Benchmark for cryolite-type Na3NiF6

### Volume
| source | value | notes |
|---|---|---|
| PBE+U | 12.69 Å³/atom | calculated |
| r2SCAN+U | 11.86 Å³/atom | calculated |
| r2SCAN | 11.85 Å³/atom | calculated |
| r2SCAN+rVV10 | 11.81 Å³/atom | calculated |
| measured | 12.11 Å³/atom | diffraction |